Q: What does DFT-HSE06 give for rhombohedral NaBS₂ in #167?
A: The lattice constant a is 15.17 Å and the lattice constant c is 7.575 Å.
As measured, it has a = 15.118, c = 7.512 Å (diffraction).

Task: estimate the DFT-HSE06 result for the (11-20) surface of CsRbAuCl in R3m (12.0 Å film).
Answer: ionization potential 4.75 eV

Task: estimate the DFT-HSE06 result for Y substituting for Zr in ZrRu3C in Pm-3m (1 in 8).
Answer: substitution energy 0.41 eV

Task: estimate the PET-OMat-S (machine-learned potential) result for a hexagonal Ti₂Cu₃Si(101̄0) slab in #194 (film 12.6 angstroms in thickness).
Answer: surface energy 1.87 J/m²

Q: What does DFT-PBEsol give for an orthorhombic BaO₆Cl₂(010) slab in #43 (film 10.0 angstroms in thickness)?
A: The surface energy is 0.18 J/m².

Q: What does DFT-PBEsol give for a neutral missing arsenic atom (site 3 of 4) in triclinic InGa₂As₃ in #1 (pure-element reservoirs, 36-atom supercell) (remark: doubtful)?
A: The formation energy is 2.65 eV.

Task: estimate the DFT-r2SCAN result for a sodium-on-calcium substitution in PbCl2-type CaF₂ (1 out of 8).
Answer: net spin moment of the cell 1 μB and largest spin moment on one atom 0.229 μB

Task: estimate the optB88-vdW result for a monoclinic KAuBr₃(100) slab in #12 (film 10.8 angstroms in thickness) (remark: doubtful: it includes the strain energy of another functional's geometry).
Answer: surface energy 0.28 J/m²